{"formula": "Cd6SeS2Te3", "sg": "P31m", "xc": "DFT-PBEsol", "K0 [GPa]": 47}
{"formula": "MnP-type ZrTe", "sg": "Pnma", "case": "(010) surface, 3.8 Å film", "xc": "DFT-PBE", "average distance from each atom to its closest neighbor [angstrom]": 2.927, "vertical distance between the film's topmost and bottommost nuclei [angstrom]": 2.850, "minimum nearest-neighbour distance [angstrom]": 2.927}
{"formula": "rhombohedral ordered Ge1.5Si1.5N4", "sg": "#146", "case": "neutral Si vacancy (VSi), 28 atoms per supercell, pure elements as reference", "xc": "DFT-PBE", "remark": "doubtful: it includes the strain energy of another functional's geometry", "defect formation energy [eV]": 9.70}
{"formula": "orthorhombic FeB", "sg": "#62", "lab value": "volume = 8.23 Å³/atom (300 K, diffraction)", "xc": "DFT-PBEsol", "cell volume per atom [Å³ per atom]": 7.7}
{"formula": "orthorhombic In2Sc2YN5", "sg": "#71", "xc": "PET-OMAD-S (machine-learned potential)", "heat of formation [eV/atom]": -1.10}
{"formula": "CuSnO2", "sg": "I4mm", "case": "(100) surface, 3.8 Å film", "xc": "DFT-PBEsol", "WF [eV]": 4.78}
{"formula": "2H-MoS2", "sg": "#194", "case": "biaxially strained by +1% in the (0001) plane", "xc": "HSE03", "calculated largest spacing between adjacent energy levels near the Fermi level [eV]": 1.122, "calculated gap between the highest occupied and lowest unoccupied levels [eV]": 1.122}
{"formula": "Nb3CN2", "sg": "Immm", "case": "(010) surface, 6.6 Å film", "xc": "DFT-PBEsol", "remark": "doubtful: it includes the strain energy of another functional's geometry", "specific surface energy [J m-2]": 1.60}